Simulation summary

## YCd4O10B3 [Cm]
r²SCANh results
calculated least direct gap: 3.71 eV

## cesium carbonate [P2_1/c]
r2SCAN results
lattice constant a: 6.108 Å
lattice constant b: 10.110 Å
lattice constant c: 8.315 Å
cell angle β: 97.11 degrees

## 1T-vanadium diselenide [P-3m1]
LDA results
elastic constant C33: 45.3 GPa
elastic constant C44: 23.6 GPa
elastic constant C66: 68.1 GPa

## α-zinc phosphide
r2SCAN results
calculated least direct gap: 0.68 eV
lab value: band gap = 1.5 eV (tetragonal, direct)

## Pr2Te4O11 [C2/c]
PBEsol results
lattice constant a: 12.608 Å
lattice constant b: 5.233 Å
cell angle β: 105.72 degrees

## Ti3GeC2 [P63/mmc]
PBEsol results
formation energy: -0.93 eV/atom

## FeSi-type AlPt
MS2 results
formation energy: -1.06 eV/atom
lab value: formation enthalpy = -47.95 kcal/mol (298 K)

## rock-salt KBr [Fm-3m]
r2SCAN results
bulk modulus: 16 GPa
lab value: bulk modulus = 14.8 GPa (NaCl structure, 298 K, adiabatic)

## rock-salt europium sulfide [Fm-3m]
RPBE results
calculated band gap: 0.00 eV
lab value: band gap = 1.6 eV (4f level to conduction band, approximate)

## LiCaAlF6 [P-31c]
B3LYP results
volume: 11.9 Å³/atom
lab value: volume = 11.63 Å³/atom (diffraction)

## rock-salt europium telluride [Fm-3m]
vdW-DF2 results
remark: the same as its TO mode, since it is a metal in this method
LO phonon at Γ: 96.1 cm⁻¹
lab value: EuTe (phase not stated): zone-centre LO phonon = 145 cm⁻¹ (1.8 K, resonant Raman scattering)

## antimony selenoiodide [Pnma]
optB86b-vdW results
formation energy: -0.33 eV/atom
lab value: formation enthalpy = -77.31 kJ/mol (powder, 298 K, electromotive force)

## ZnWO4 [P2/c]
HSEsol results
electronic permittivity: 4.55

## thallium vanadium sulfide [I-43m]
r²SCAN-L results
formation energy: -0.76 eV/atom

## Fe14Y2B [P4_2/mnm]
HSE06+D3 results
net magnetic moment: 2.11 μB/atom
lab value: saturation moment per atom = 1.79 μB

## chalcopyrite zinc germanium phosphide
B3LYP results
volume: 20.9 Å³/atom
lab value: volume = 20.05 Å³/atom (diffraction)

## tetragonal thallium monoselenide
PBE results
calculated band gap: 0.21 eV
lab value: band gap = 0.74 eV (298 K)

## AsSeI [P2_1/c]
optB88-vdW results
calculated least direct gap: 1.17 eV

## B2 MgLa
r²SCAN+D3 results
volume: 30.8 Å³/atom
lab value: volume = 31.05 Å³/atom (diffraction)

## indium antimonide-I
RPBE results
TO phonon at Γ: 158 cm⁻¹
lab value: zone-centre TO phonon = 22.9 meV, or 185 cm⁻¹ (zinc blende, single crystal, 300 K)

## xenotime-type lutetium phosphate
r2SCAN results
volume: 11.5 Å³/atom
lab value: volume = 11.44 Å³/atom (298 K, diffraction)

## spinel zinc cobaltite
revPBE results
highest phonon at Γ with LO-TO splitting: 659 cm⁻¹

## fluorite calcium fluoride
r2SCAN results
cohesive energy: 5.53 eV per atom
lab value: cohesive energy = 5.35 eV per atom

## C15 yttrium dialuminide
PBE results
lattice constant a: 7.877 Å
lab value: a = 7.864 Å (X-ray diffraction)

## pyrochlore lanthanum zirconate
r2SCAN results
isotropic shear modulus: 89.3 GPa
isotropic Young's modulus: 228 GPa
isotropic Poisson's ratio: 0.276
elastic constant C11: 282 GPa
elastic constant C12: 114 GPa
elastic constant C13: 114 GPa
lab value: shear modulus = 94.2 GPa (pyrochlore, ceramic, 298 K, fully dense value, ultrasonic pulse-echo), Young's modulus = 236.2 GPa (polycrystal, 95.5% dense, pulse-echo), Poisson's ratio = 0.268 (pyrochlore, 298 K, ultrasonic pulse-echo)

## diamond (carbon)
revTPSS results
calculated least direct gap: 5.78 eV
lab value: smallest direct gap = 7.02 eV (diamond, single crystal, 295 K, type IIb, optical)

## klockmannite CuSe [P63/mmc]
PBEsol results
lattice constant a: 3.954 Å
lattice constant c: 17.175 Å
lab value: a = 3.93, c = 17.22 Å (klockmannite)

## Heusler Ni2MnSn [Fm-3m]
optB88-vdW results
formation energy: -0.14 eV/atom
lab value: formation enthalpy = -118.8 kJ/mol (298 K, direct reaction calorimetry)

## Na2Ti3O7 [P21/m], on the r2SCAN structure
HSE06 results
calculated least direct gap: 4.85 eV
lab value: optical gap = 3.7 eV (pristine, undoped, UV-vis diffuse reflectance)

## 2H-SnS2 [P-3m1]
r2SCAN results
cohesive energy: 3.55 eV per atom
lab value: cohesive energy = 3.49 eV per atom (heats of formation)

## CsCl-type CsBr [Pm-3m]
LDA results
formation energy: -1.84 eV/atom
lab value: formation enthalpy = -405.6 kJ/mol (single crystal, 298.15 K)

## rock-salt lithium bromide [Fm-3m]
PBEsol results
calculated least direct gap: 4.98 eV
lab value: band gap = 7.95 eV (NaCl structure)